We ran MACE-MPA-0 (machine-learned potential) on a Sn-for-Ti substitution in HfTiCO (R3m, #160) (1/7 substitution) and found that its substitution energy is 4.43 eV.

When TaW3Se8 (P-6m2, #187) is calculated with SCAN (remark: doubtful), the density of states within about 0.4 eV of the Fermi energy is 0.194 states/eV per atom.

When the neutral In vacancy in Sc3InN4 (Pmmm, #47) (32 atoms per supercell) is calculated with DFT-HSE06 (remark: doubtful: the moment doesn't fit the electron count, so bands are partly filled on this k-mesh), the theoretical largest Eg near the Fermi energy is 0.702 eV, the theoretical HOMO-LUMO energy gap ΔEHL is 0.000 eV, the net spin magnetic moment per cell is 2 μ_B and the largest atomic spin magnetic moment is 0.295 μ_B.

When Ca6SiCO2 (Fm-3m, #225) is calculated with HSEsol (remark: doubtful: it includes the strain energy of another functional's geometry), the formation energy referenced to the Pm-3m phases of Ca3SiO and Ca3CO is 17.89 meV per atom.

When a neutral O vacancy in 2H-CuScO2 (P63/mmc) (32-atom cell) is calculated with DFT-PBE, the greatest distance moved by any host atom is 0.363 Å.

We ran rSCAN on Sr4Te3Se (Pm-3m, #221) and found that its theoretical band gap Eg is 2.14 eV.

When the (11-20) surface of NaNbO3 (R3c) (8.2 Å film) is calculated with DFT-PBEsol, the theoretical direct gap Eg,dir is 2.912 eV. Experiment gives bulk NaNbO3 (Pbcm) a smallest direct gap of 4.45 eV (295 K, spectroscopic ellipsometry).

When the neutral Ga vacancy in AlGaN2 (Cm, #8) ((11-20)-oriented, in-plane biaxial strain of -1%, supercell size 32 atoms) is calculated with DFT-PBEsol, the net spin magnetic moment per cell is 3 μ_B and the largest atomic spin magnetic moment is 0.441 μ_B.

We ran DFT-HSE06 on the LaTeF (100) surface (P4/nmm, #129) (t_film = 8.5 Å) and found that its valence band maximum below the vacuum level is 5.35 eV.

We ran WC on a film with its surfaces parallel to the (001) planes of Cu (copper) (thickness ≈ 7 Å, Al substituted for the outermost Cu) and found that its density of states within about 0.2 eV of the Fermi energy is 0.481 states/eV per atom.

When BaPbCaWO6 (I-4) is calculated with DFT-PBEsol, the me* is 0.79 m₀.

When the (010) surface of Sb2SeTe2 (C2/m) (8.4 Å film) is calculated with DFT-PBEsol, the valence band maximum below the vacuum level is 4.72 eV.